Q: What does MACE-MPA-0 (machine-learned potential) give for Ruddlesden-Popper HfSr2O4?
A: The cell volume per atom is 15.5 Å³/atom.

Task: estimate the PBEsol result for cristobalite-type BAsO4 in I-4 (+1.5% biaxial strain in the (110) plane).
Answer: static dielectric constant κ 5.8

Task: estimate the PBEsol result for intermetallic Hf2Rh in I4/mcm (+2% biaxial strain parallel to (100), zero out-of-plane strain).
Answer: near-Fermi-level density of states (DOS, window half-width ≈ 0.2 eV) 1.251 states/eV per atom, E_strain 11.55 meV per atom and half-trace of the in-plane stress tensor (compression negative) 5.056 GPa

Task: estimate the PBEsol result for HfZrCN in P2/m (-1.5% uniaxial strain along [001], other dimensions held).
Answer: average nearest-neighbor distance 2.269 Å, shortest N nearest-neighbour distance 2.276 Å and distance from N to its farthest first-shell neighbor 2.297 Å

Task: estimate the PBE result for platinum bismuth antimonide (Pt4Bi7Sb) in R3 ([1-100], [11-20] shear strain component = +3.6%).
Answer: near-Fermi-level density of states (DOS, window half-width ≈ 0.4 eV) 0.389 states/eV per atom, E_strain 3.047 meV per atom and shear stress component 0.979 GPa

Task: estimate the SevenNet-0 (machine-learned potential) result for intermetallic FeRhPdNi in Pmmm (remark: doubtful: it relaxed to a cell whose proportions differ from the given one's by over 8%).
Answer: heat of formation -0.01 eV per atom

Task: estimate the PBEsol result for bismuth tungstate in Aea2 (+0.8% uniaxial deformation along [001]).
Answer: computed energy band gap 2.02 eV

Q: What does PBE give for CdZn5O6 in Cm?
A: The cell volume per atom is 13.1 Å³/atom.

Task: estimate the PET-OMAD-S (machine-learned potential) result for ordered Hf0.6Ti0.4N in C2/m (biaxially strained by -1.5% in the (100) plane).
Answer: cell volume per atom 10.4 Å³/atom

Q: What does r²SCAN give for Nb2CSn MAX phase (remark: without LO-TO splitting)?
A: The highest Γ-point phonon frequency is 622 cm^-1.

Q: What does r²SCAN give for ordered W0.25Mo0.75N in P3m1 (biaxially strained by +1.6% in the (0001) plane)?
A: The near-Fermi-level density of states (DOS, window half-width ≈ 0.4 eV) is 0.366 states/eV per atom.

Q: What does revTPSS give for WSTe in R3m?
A: The computed energy band gap is 0.00 eV.

Task: estimate the GLLB-SC result for yttria in P2_1/m (biaxially strained by +0.75% in the (010) plane).
Answer: orientationally averaged effective hole mass (harmonic average) 1.404 mₑ

Q: What does PBEsol give for SnTiSi2O8 in P3 (at 4 GPa)?
A: The electron band mass is 1.75 mₑ.

Q: What does PBEsol give for B1 hafnium carbide?
A: The cell volume per atom is 12.3 Å³/atom.

Q: What does PBEsol give for indium gallium aluminum phosphide (InGaAlP3) in P3m1 (biaxially strained by +1% in the (0001) plane)?
A: The out-of-plane strain normal to (0001) is -0.540 %.

Task: estimate the LDA result for lead(II) fluoride in P4_12_12.
Answer: orientationally averaged effective hole mass (harmonic average) 2.569 mₑ

Task: estimate the LDA result for gamma-silicon nitride in Fd-3m.
Answer: computed energy band gap 3.26 eV
Experimentally, it has a band gap of 4.8 eV (cubic spinel, powder, soft X-ray absorption and emission spectroscopy).

Q: What does PBE+U give for calcium hafnium chromium oxide (Ca2HfCrO6) in Pm?
A: The net magnetization is 0.20 μB per atom.

Task: estimate the PBEsol result for cubic double perovskite GaSr2SbO6 (+2% biaxial strain parallel to (110), zero out-of-plane strain).
Answer: E_strain 10.39 meV per atom and half-trace of the in-plane stress tensor (compression negative) 7.006 GPa

Q: What does PBE give for cobalt silver tin antimonide (CoAgSnSb) in Pmn2_1?
A: The heat of formation is 0.13 eV per atom.

Task: estimate the LDA result for intermetallic TaFeAl10 in P312.
Answer: near-Fermi-level density of states (DOS, window half-width ≈ 0.4 eV) 0.280 states/eV per atom

Task: estimate the LDA result for Ge2Al2Se5 in P-3m1.
Answer: near-Fermi-level density of states (DOS, window half-width ≈ 0.2 eV) 0.038 states/eV per atom

Task: estimate the PBEsol result for VZn2AsO7 in C2/m (C2/m ordering, 0% unlike pairs).
Answer: cell volume per atom 12.0 Å³/atom